Calculated properties

[SevenNet-l3i5 (machine-learned potential)] Pb₂HfTiO₆ (space group Amm2) (remark: without LO-TO splitting): top zone-centre optical mode = 757 cm⁻¹
[HSE06 hybrid DFT] ZrPtS₄ (space group P2/m), +1.6% biaxial strain in the (100) plane: calculated direct band gap = 1.708 eV
[DFT (PBEsol)] WRuO4 (space group Cmmm), -2.25% biaxial strain in the (100) plane, other dimensions held: ⟨d_NN⟩ = 1.919 Å, shortest O–X distance (X in the first shell) = 1.916 Å, longest O bond length in the first coordination shell = 1.996 Å
[DFT (PBEsol)] HfZr2Nb2N5 (space group Cm), +3% uniaxial strain along [010]: longest Hf bond length in the first coordination shell = 2.278 Å, mean ε_trans = -0.847 %
[DFT (PBE)] HfZr₂SnO₈ (space group P-4m2): lowest q = 0 optical phonon frequency ν_opt (minus sign if imaginary) = -58.56 cm⁻¹
[DFT (PBE)] Zn₆S₅Se (space group P3m1), +1.5% biaxial strain in the (0001) plane: average electron effective mass = 0.16 m0
[DFT (PBE)] SnGePb₆ (space group P-42m): mean density of states in a window of roughly ±0.2 eV centred on E_F = 0.281 states/eV per atom
[r2SCAN+D3(BJ)] ZrSnSe4 (space group P-3m1): atomic volume = 26 Å³/atom
[vdW-DF-cx] RuFe₂Pd (space group P4/mmm), -2.4% biaxial strain in the (001) plane (remark: doubtful): mean density of states in a window of roughly ±0.4 eV centred on E_F = 1.242 states/eV per atom, maximum spin magnetic moment on a single atom = 2.962 Bohr magnetons
[DFT (PBEsol)] Tl2InBi3 (space group P-3m1): a = 5.588 Å, lattice parameter c = 6.521 Å, ρ_calc = 10.84 g/cm³, ⟨d_NN⟩ = 3.199 Å
[DFT (PBEsol)] HfNbO₄ (space group P-4m2), at 5 GPa: mean density of states in a window of roughly ±0.2 eV centred on E_F = 0.645 states/eV per atom
[DFT (PBE)] WMoN2 (space group P3m1), +2.4% biaxial strain in the (0001) plane, other dimensions held: ⟨d_NN⟩ = 2.014 Å, shortest Mo–X distance (X in the first shell) = 2.004 Å, longest Mo bond length in the first coordination shell = 2.085 Å
[vdW-DF] rhombohedral lanthanum aluminate (space group R-3c), +3% uniaxial strain along [0001]: atomic volume = 12 Å³/atom [lab value: unstrained LaAlO3 (R-3c): volume 11.05 Å³/atom (diffraction)]
[r2SCAN+D3(BJ)] Hg3SeTe2 (space group P3m1): atomic volume = 33 Å³/atom
[DFT (PBEsol)] Ge₃Si₃N₈ (space group R3), -3.6% uniaxial strain along [0001]: atomic volume = 10 Å³/atom
[DFT (PBEsol)] Ta5P6 (space group P63/mcm), +2.25% biaxial strain in the (10-10) plane: atomic volume = 17 Å³/atom
[DFT (PBE)] silver subfluoride (Ag₂F) (remark: without LO-TO splitting): top zone-centre optical mode = 232 cm⁻¹
[PET-OMat-S (machine-learned potential)] SnAl₄ (space group R-3m): E_f = 0.1 eV/atom
[DFT (PBEsol)] Pb₄Sn₂P₂O₁₃ (space group Imm2): E_f = -1.5 eV/atom
[DFT (PBE)] V₄Ni₈CuB₂ (space group I-42m): a = 9.192 Å, lattice parameter c = 4.045 Å
[DFT-LDA] Li₂NaBi (space group Fm-3m): atomic volume = 20 Å³/atom
[DFT-LDA] Cd2SnGeO6 (space group R3): calculated direct band gap = 1.368 eV
[rev-vdW-DF2] PtPdSe₃S (space group P2₁), -3% uniaxial strain along [010]: strain energy = 7.336 meV/atom, longitudinal stress in uniaxial tension (+) or compression (−) = -3.466 GPa
[MACE-MPA-0 (machine-learned potential)] rock-salt lithium chloride: atomic volume = 17 Å³/atom [lab value: volume 17.00 Å³/atom (diffraction)]
[DFT (PBE)] PbZnTe₂ (space group R-3m), at 1 GPa: mean density of states in a window of roughly ±0.2 eV centred on E_F = 0.186 states/eV per atom, ⟨v_F⟩ = 5.799 10⁵ m/s
[RPBE] vanadium nitride (space group P6₃/mmc), +1% biaxial strain in the (0001) plane: mean density of states in a window of roughly ±0.2 eV centred on E_F = 0.402 states/eV per atom, ⟨v_F⟩ = 2.856 10⁵ m/s
[r2SCAN+D3(BJ)] ZrSSe (space group P3m1): reciprocal of the direction-averaged inverse hole effective mass = 0.398 m0, VRH shear modulus G = 24.71 GPa, polycrystalline Young's modulus (Hill) = 60.40 GPa, second-order elastic constant C11 = 129.7 GPa, second-order elastic constant C12 = 26.61 GPa
[r2SCAN meta-GGA] PdAu₃Ag (space group P3m1): ρ_calc = 13.92 g/cm³, ⟨d_NN⟩ = 2.698 Å, a = 4.474 Å, lattice parameter c = 5.542 Å, average distance from the Ag site to its 8 nearest neighbors = 2.893 Å
[DFT (PBEsol)] 4H-silicon carbide: static ε_r = 11 [lab value: static permittivity 9.8 (4H, 300 K)]
[MACE-MPA-0 (machine-learned potential)] MgCdZn2Te4 (space group P3m1): bulk modulus B = 40 GPa
[DFT (PBEsol)] SrSc₂TiO₆ (space group R32): average electron effective mass = 1.07 m0
[DFT (PBEsol)] InGaAlAs₃ (space group P3m1): second-order elastic constant C33 = 129.5 GPa, second-order elastic constant C44 = 30.81 GPa, ν_VRH = 0.271, Vickers hardness H_V from an empirical formula = 5.281 GPa, polycrystalline longitudinal sound velocity = 4.755 km/s, isotropic aggregate V_S = 2.667 km/s